First-principles data

Formula & Symmetry & Case & experiment & Method & Average volume per atom [Å^3/atom] \\
\hline
Fe$_{8}$PtNi$_{3}$ & #164 & uniaxial [0001] strain of -1.5% & - & PBEsol & 11.5 \\
antifluorite dimagnesium stannide & - & - & volume = 25.80 Å³/atom (diffraction) & r²SCAN & 25.6 \\
La$_{2}$Zn$_{3}$Sb$_{4}$ & #215 & at 1 gigapascals & - & PBE & 36.3 \\
CdHgSeTe & #160 & uniaxial [0001] strain of -0.5% & - & LDA & 30.7 \\
AlB2-type ZrB2 & P6/mmm & - & volume = 10.18 Å³/atom (diffraction) & r²SCAN & 10.3 \\
Ag2ZnSiH8 & P3m1 & - & - & r2SCAN+D3(BJ) & 13.6 \\
W$_{2}$SSe$_{3}$ & #164 & at 0.5 gigapascals & - & GFN1-xTB (tight binding) & 18.2 \\
B2 CuZr & - & - & - & PBEsol & 16.7 \\